Fe4CoSb4 (space group I4/m) was studied in DFT (PBEsol), where its magnetic moment per atom equals 0.89 μB per atom.

Co2Mo3Fe9 (space group Amm2, orthorhombic) was studied in r2SCAN meta-GGA (remark: doubtful), where its magnetic moment per atom equals 1.80 μB per atom.

Within DFT (PBEsol), Co8Fe2Nb (space group C2/m, monoclinic) (+3.6% shear strain between [010] and [100]) is found to have a magnetic moment per atom of 1.28 μB per atom.

C14H16Cu2N8S4 (space group P-1, triclinic) (at 2 GPa) was studied in rVV10, where its magnetic moment per atom equals 0.05 μB per atom.

Within HSE06 hybrid DFT, CuUP2 (space group I4/mmm, tetragonal) (+1.5% biaxial strain in the (001) plane) is found to have a magnetic moment per atom of 0.51 μB per atom. In experiments on CuUP2 (I4/mmm), the net moment is 0.245 μB/atom (by magnetic measurements, on a single crystal).

Within TASK, SnFeBiSrO6 (space group R3, rhombohedral) (remark: not the ground state) is found to have a magnetic moment per atom of 0.50 μB per atom.

Within DFT (PBEsol), RuTiBa2O6 (space group I4/mmm, tetragonal) is found to have a magnetic moment per atom of 0.20 μB per atom.

Within DFT-LDA, Fe6O (space group P-31m, trigonal) is found to have a magnetic moment per atom of 2.31 μB per atom.

Within LDA+U, VGeO4 (space group I41md, tetragonal) is found to have a magnetic moment per atom of 0.17 μB per atom.

Within MS1, Ni2MnTa (space group P4/mmm, tetragonal) is found to have a magnetic moment per atom of 0.47 μB per atom.

Ir2Fe (space group C2/m, monoclinic) (spins up-up-down) was studied in DFT-LDA, where its magnetic moment per atom equals 0.08 μB per atom.

O (space group P42/mnm) was studied in Hartree-Fock, where its magnetic moment per atom equals 1.00 μB per atom.